Computed values

| compound | space group | case | theory | remark | WF [eV] | measured |
|---|---|---|---|---|---|---|
| HfSTe | P3m1 | 2D form, 5L | PBE+D3(BJ) | doubtful | 4.8 | - |
| TaMoSe4 (tantalum molybdenum selenide) | C2/m | 2D form, thickness 1 layer | optB88-vdW | - | 5.6 | - |
| Co2Si-type dinickel germanide | - | (001) surface, 10.9 Å thick film | PBE | - | 4.5 | - |
| AgCuIn4 intermetallic | I422 | (100) surface, 10.2 Å thick film | PBEsol | - | 4.0 | - |
| Ti2Cu | I4/mmm | (001) surface, 15.9 Å film | r²SCAN | - | 4.0 | - |
| Ru2GeSi | P21 | (001) surface, 9.5 Å film | PBEsol | - | 4.6 | - |
| rhodium germanide | - | (100)-oriented slab, ca. 9 Å thick | WC | - | 4.7 | - |
| Nb2W3Mo2 intermetallic | C2/m | (100) surface, 14.8 Å thick film | PBEsol | - | 3.9 | - |
| FeIr3 intermetallic | Pm-3m | (111) surface, 4.3 Å thick film | PBE | doubtful | 5.3 | - |
| beta-molybdenum disilicide | P6222 | (0001) surface, 8.8 Å thick film | r²SCAN | - | 4.1 | MoSi2 (I4/mmm): work function = 4.73 eV |
| TiNiGe2 (titanium nickel germanide) | Pmn21 | (100) surface, 3.9 Å thick film | LDA | - | 4.7 | - |
| BiSb3Se2Te4 | - | neutral Sb-on-Te antisite (site 1 of 4) in a sheet, 20-atom cell | PBE | doubtful | 5.1 | - |
| pentascandium octachloride | C2/m | 2D form, thickness 1 layer | PBE+D3(BJ) | - | 3.5 | - |
| SnSi2 (tin silicide) | I4/mmm | (110) surface, 4.7 Å thick film | PW91+SOC | - | 4.2 | - |
| hexagonal tungsten trioxide | P6/mmm | (11-20) surface, 4.9 Å thick film | PBEsol | - | 5.9 | WO3 (phase not stated): work function = 6.7 eV (approximate, oxide layer formed on WSe2) |
| Fe3Ni2 intermetallic | - | (0001)-oriented slab, thickness ≈ 8 Å, indexed as {111} in the underlying cubic cell, W substituted for the outermost Fe | PBEsol | - | 3.8 | - |
| Ag2F | P-3m1 | (11-20) surface, 5.8 Å film | LDA | - | 5.0 | - |
| MnCo intermetallic | Pm-3m | (110) surface, 4.0 Å thick film | r²SCAN | doubtful | 4.3 | - |
| hcp terbium | P63/mmc | (0001) surface, 5.6 Å thick film | PBEsol | - | 3.4 | Tb (P63/mmc): work function = 3 eV (photoemission) |
| Sn2Si3CGe4 | Imm2 | (010) surface, 6.0 Å film | r²SCAN | - | 4.9 | - |
| TiPtSeS2Te | - | sheet | WC | doubtful | 4.7 | - |
| CuTiO2 (copper titanium oxide) | R-3m | (11-20) surface, 5.8 Å thick film | PBEsol | - | 3.4 | - |
| indium monotelluride | - | (001)-oriented slab, thickness ≈ 9 Å, Zn substituted for the outermost In | PBE | - | 4.4 | - |
| tin monoxide | - | indium-on-tin substitution in a sheet, 25% In-doped | revPBE+D3(BJ) | - | 4.3 | - |
| ScTaRu2 | Fm-3m | (110) surface, 6.7 Å film | r²SCAN+SOC | - | 4.4 | - |
| MgCu2O3 | Pmmn | (010) surface, 9.5 Å film | PBEsol | - | 5.5 | - |
| TiNbCu4 intermetallic | Amm2 | (110) surface, 5.7 Å thick film | r²SCAN | - | 3.9 | - |
| nickel monosilicide | Pmmn | (010) surface, 6.5 Å thick film | PBEsol | - | 4.9 | NiSi (Pnma): work function = 4.82 eV |
| palladium | - | (110) surface, 5.5 Å thick film | r²SCAN | - | 5.0 | work function = 5.07 eV ((110) face, from a review of measurements) |
| Hf2Te3S3 | - | 2D form | WC | doubtful | 4.7 | - |
| PtCu intermetallic | P-6m2 | (11-20) surface, 4.1 Å thick film | PBE | - | 5.0 | - |
| TiMo | Cmmm | (100) surface, 6.3 Å film | PBEsol | - | 3.7 | - |